Computed values

| compound | space group | system | theory | result | expt. |
|---|---|---|---|---|---|
| Ni2CuSn2 | P3m1, trigonal | same cell size and shape as Ni2AuSn2 | DFT-r2SCAN | density of states within about 0.2 eV of the Fermi energy 0.356 states/eV per atom | - |
| SrAl2O4 | P21 | -1.5% biaxial strain in the (010) plane, other dimensions held | revM11 | calculated direct gap E_g,dir 11.75 eV; median ħω of optical transitions 19.48 eV | unstrained SrAl2O4 (P21): optical gap 6.5 eV (onset of fundamental absorption in VUV spectra) |
| ordered MnAl1.5Ga1.5 | C222, orthorhombic | +2.4% isotropic strain within the (001) plane | DFT-r2SCAN | density of states within about 0.2 eV of the Fermi energy 0.399 states/eV per atom; spin polarisation in the vicinity of the Fermi level 9.90 %; largest local spin magnetic moment μ_spin 2.846 μB | - |
| HfZrTa4Mo2C6 | Pm, monoclinic | +1.5% (010) biaxial strain, out-of-plane dimension fixed | MACE-MPA-0 (machine-learned potential) | elastic strain energy 10.98 meV atom⁻¹; half-trace of the in-plane stress tensor (compression negative) 9.088 GPa | - |